GW (G0W0@PBE) predicts that wurtzite GaAs [P63mc] has a calculated band gap of 0.92 eV. When GaAs (sphalerite, F-43m) is measured, the band gap is 1.42 eV (298 K). GW (G0W0@PBE) predicts that gallium phosphide has a calculated band gap of 2.19 eV. When it is measured, the band gap is 2.24 eV (300 K). GLLB-SC predicts that B20 RuGe [P213] (at 6 GPa) has a calculated band gap of 0.17 eV. Experiment gives RuGe (B20 cubic, P213) at ambient pressure a band gap of 0.15 eV (ceramic, electrical resistivity). HSEsol predicts that Ga<sub>2</sub>AsSb [P3m1, #156] (at the lattice parameters of In<sub>2</sub>AsSb) has a calculated band gap of 0.00 eV. In experiments on unstrained GaAs0.5Sb0.5 (alloy, F-43m), the band gap is 0.81 eV. WC predicts that double perovskite barium yttrium tantalate [Fm-3m, #225] has a calculated band gap of 3.38 eV. In the lab, it shows a band gap of 4.6 eV (powder, diffuse reflectance). DFT-PBE gives the indium gallium phosphide InGa<sub>2</sub>P<sub>3</sub> [P6<sub>3</sub>mc, #186] a calculated band gap of 0.80 eV. r²SCAN+rVV10 predicts that titanium arsenide [Fm-3m, #225] has a calculated band gap of 0.00 eV. Experimentally, TiAs (P63/mmc) has a band gap of 0 eV (metallic, no gap). DFT-PBE predicts that Y<sub>3</sub>Al<sub>2</sub>BN<sub>6</sub> [P3m1, #156] (at the lattice parameters of In<sub>3</sub>Al<sub>2</sub>BN<sub>6</sub>) has a calculated band gap of 2.00 eV. HSE06@PBE predicts that CdSbS2Br [C2/m] (-3% uniaxial strain along [100]) has a calculated band gap of 2.26 eV. DFT-PBE predicts that BST50 [Amm2, #38] ([010]–[001] shear strain: +2.4%) has a calculated band gap of 2.04 eV. In the lab, Ba0.5Sr0.5TiO3 (alloy, Pm-3m) shows an optical gap of 3.05 eV (film, spin-coated at 5500 rpm on Si(100), annealed 850 C, reflectance Tauc plot). DFT-PBE predicts that an ultrathin sheet of NiO<sub>8</sub>Cl<sub>2</sub> has a calculated band gap of 1.67 eV. HSE06@PBE gives CdZnSSe [R3m] (on the lattice of HgZnSSe) a calculated band gap of 1.88 eV. As measured, Cd0.5Zn0.5S0.5Se0.5 (wurtzite, P63mc) has a band gap of 2.45 eV (film, 300 K, optical transmission). GFN1-xTB (tight binding) predicts that 39R-silicon carbide [R3m, #160] (biaxially strained by +1.5% in the (0001) plane) has a calculated band gap of 2.15 eV. Experiment gives unstrained SiC (6H, P63mc) a band gap of 2.9 eV (300 K, indirect). DFT-PBE predicts that the magnesium zinc oxide MgZn<sub>3</sub>O<sub>4</sub> [Cm, #8] has a calculated band gap of 1.28 eV. Experiment gives Mg0.25Zn0.75O (alloy, wurtzite, P63mc) a band gap of 3.8 eV (film, 300 K, optical absorption). DFT-r2SCAN predicts that the barium zirconium oxide Ba<sub>3</sub>Zr<sub>2</sub>O<sub>7</sub> [I4/mmm, #139] (at the lattice parameters of Sr<sub>3</sub>Zr<sub>2</sub>O<sub>7</sub>) has a calculated band gap of 3.70 eV. DFT-HSE06 gives nickel oxide [F-43m, #216] a calculated band gap of 0.00 eV. Experiment gives NiO (Fm-3m) a band gap of 3.6 eV. HSE06@PBE predicts that the thallium tin fluoride Tl<sub>2</sub>SnF<sub>6</sub> [P-3m1, #164] has a calculated band gap of 5.53 eV. DFT-HSE06 gives AlBN<sub>2</sub> [P-6m2, #187] (under 1.5 GPa) a calculated band gap of 3.44 eV. GW (G0W0@PBE) gives the scandium platinum antimonide ScPtSb [F-43m, #216] (at the lattice parameters of ScNiSb) a calculated band gap of 1.11 eV. DFT-HSE06 gives an ultrathin sheet of zirconium tungsten hafnium selenide Zr<sub>2</sub>WHfSe<sub>8</sub> a calculated band gap of 0.00 eV. PBE+D3(BJ) predicts that ZrSnS<sub>3</sub>Se [P3m1, #156] (biaxially strained by -1.2% in the (0001) plane) has a calculated band gap of 0.31 eV. DFT-PBE gives beta-quartz silica a calculated band gap of 5.75 eV. When SiO2 (quartz, P3121) is measured, the band gap is 9.0 eV (approximate). rSCAN gives SnGeSi2O8 [Immm] a calculated band gap of 3.30 eV. DFT-r2SCAN gives a sheet of BiAsSeTe2 a calculated band gap of 0.68 eV.